As measured, Fe0.5Ni0.5 (alloy, Fm-3m) has a saturation moment per atom of 1.65 μB (magnetisation). Calculations on tetrataenite (FeNi) with DFT (PBEsol) yield a net magnetic moment of 1.57 μB per atom.